- Co4Cu3Al7 (P3m1, No. 156): PBEsol net magnetization 0.21 Bohr magnetons per atom
- Si2GeO6 (C222, No. 21), +0.75% biaxial strain parallel to (001): PBEsol distance from Ge to its farthest first-shell neighbor 1.733 Å, out-of-plane strain ε⊥ for the (001) orientation -0.946 %
- NaNbO2 (P63/mmc, No. 194): PBE energy relative to the P3m1 phase -573.1 meV atom⁻¹
- PbSnS2 (R-3m, No. 166), in the unit cell of PbSnSe2: PBE0 computed lowest direct bandgap 1.402 eV
- PbZrO3 (Pm-3m), on the lattice of PbTiO3: vdW-DF polycrystalline shear modulus in the Voigt-Reuss-Hill approximation 112.8 GPa, Hill Young's modulus EH 298.7 GPa, c11 531.6 GPa, c12 158.2 GPa, c44 79.53 GPa [lab value: unstrained PbZrO3 (cubic perovskite, Pm-3m): C11 = 180 GPa (single crystal, paraelectric phase, just above Tc, slightly clamped, Brillouin light scattering), C44 = 71.3 GPa (single crystal, paraelectric phase, about 151 K above the antiferroelectric transition, Brillouin light scattering)]
- Al2NP (R3m, No. 160), uniaxially strained by +1.6% along [1-100]: r2SCAN unit-cell parameter c 17.33 Å, crystallographic density Dx 2.711 g/cm^3, average nearest-neighbor distance 2.027 Å, shortest Al–neighbor distance in the first coordination shell 1.896 Å, distance from Al to its farthest first-shell neighbor 2.104 Å, ⟨ε⊥⟩ -0.356 %
- nevskite (BiSe) (P-3m1): GFN1-xTB (tight binding) average volume per atom 26.7 Å3/atom [lab value: BiSe (Fm-3m): volume = 26.87 Å³/atom (diffraction)]
- rutile TiO2 (P42/mnm): PBEsol length of lattice vector a 4.591 Å, unit-cell parameter c 2.939 Å, crystallographic density Dx 4.281 g/cm^3, average nearest-neighbor distance 1.942 Å, shortest Ti–neighbor distance in the first coordination shell 1.942 Å, distance from Ti to its farthest first-shell neighbor 1.977 Å [lab value: a = 4.594, c = 2.958 Å (rutile, 298 K), density = 4.2 g/cm³ (rutile)]
- SbTaS4 (Cm, No. 8), pressure: 4.5 GPa: PBE+D3(BJ) computed band gap 0.00 eV
- SnSiO4 (P2), +0.8% biaxial strain in the (100) plane: HSE06 computed band gap 4.00 eV
- θ-Al2O3 (C2/m), +1% uniaxial strain along [001]: PBEsol electron effective mass 0.37 m₀
- hexagonal diamond Si (P63/mmc, No. 194): PBE length of lattice vector a 3.856 Å, unit-cell parameter c 6.369 Å, crystallographic density Dx 2.275 g/cm^3, average nearest-neighbor distance 2.366 Å, closest interatomic contact involving silicon 2.366 Å [lab value: a = 3.8, c = 6.28 Å (δ, hP4, metastable, decompressed from β-Si); Si (diamond, Fd-3m): density = 2.32 g/cm³ (293 K)]
- Cd3Se2Te (Cmc21, No. 36), uniaxially strained by -3.6% along [100]: PBEsol computed band gap 0.44 eV
- MgZnO2 (R3m, No. 160), +1.2% biaxial strain parallel to (0001): PET-OMat-S (machine-learned potential) average volume per atom 12.5 Å3/atom
- orthorhombic BaI2: r2SCAN+D3(BJ) average volume per atom 42.1 Å3/atom [lab value: volume = 42.18 Å³/atom (diffraction)]
- CoCu3 (Cmmm), +2% uniaxial strain along [100]: BLYP net magnetization 0.33 Bohr magnetons per atom
- Ni4GeSi (P-6m2, No. 187): rSCAN (remark: doubtful: it includes the strain energy of another functional's geometry) ΔEf -0.34 eV atom⁻¹
- Sb2AsPO10 (C2, No. 5), uniaxially strained by -1.5% along [001]: PBE total energy per atom referenced to zero strain 2.364 meV atom⁻¹, uniaxial stress (tension positive) -3.381 GPa
- Hf2Ta2TiSe10 (P3m1): PBE+D3(BJ) ΔEf -1.05 eV atom⁻¹
- Ga4TeSe3 (P-3m1, No. 164), P-3m1 atomic arrangement with 0% mixed pairs: rev-vdW-DF2 energy measured from that of the P-3m1 ordering with an unlike-pair fraction of 17% -0.181 meV atom⁻¹
- HfTaC2 (P-4m2, No. 115), (100) biaxial strain, ε∥ = +2%, ε⊥ = 0: vdW-DF density of states within about 0.2 eV of the Fermi energy 0.362 states/eV per atom, avg. Fermi velocity vF 5.534 10⁵ m/s, total energy per atom referenced to zero strain 15.80 meV atom⁻¹, mean in-plane stress (negative in compression) 7.862 GPa
- Ta5Nb5N12 (P321): r2SCAN+rVV10 computed band gap 0.00 eV
- cubic perovskite RbMnF3 (Pm-3m, No. 221), uniaxially strained by +1% along [110]: r2SCAN net magnetization 0.00 Bohr magnetons per atom
- RuNiTi2 (P4/mmm, No. 123): PET-OMat-S (machine-learned potential) c44 62.59 GPa, Poisson's ratio from the Hill-averaged bulk and shear moduli 0.347, longitudinal wave velocity of the polycrystalline aggregate 5.818 km s⁻¹, transverse acoustic velocity vT in polycrystalline form 2.816 km s⁻¹, elastic-constant Debye temperature TD 389.8 K
- CdI2-type FeI2: r2SCAN density of states within about 0.4 eV of the Fermi energy 0.745 states/eV per atom, largest local magnetic moment (spin contribution) 3.417 μB [lab value: ordered moment = 3.7 μB (CdI2 type, for Fe)]
- Pb7S5Te2 (C2/m), +1.5% uniaxial strain along [010]: HSE06@PBE (remark: doubtful: the step to a band edge, which was taken from another method's bands, may not hold here) computed band gap 0.61 eV
- TiPt3SSe7 (Pm, No. 6), pressure: 1 GPa: r2SCAN density of states within about 0.4 eV of the Fermi energy 0.186 states/eV per atom
- KLaHf2O6 (Amm2, No. 38), Amm2 starting geometry: PW91 electron effective mass 0.79 m₀
- HfTeSe (P3m1): optB88-vdW density of states within about 0.2 eV of the Fermi energy 0.092 states/eV per atom
- GeSi3O8 (C2, No. 5): rSCAN computed band gap 5.33 eV
- B2 TaRu (Pm-3m, No. 221): r2SCAN+rVV10 average volume per atom 15.7 Å3/atom [lab value: volume = 16.19 Å³/atom (diffraction)]
- TaGeSi (I4mm, No. 107): MACE-MPA-0 (machine-learned potential) average volume per atom 15.5 Å3/atom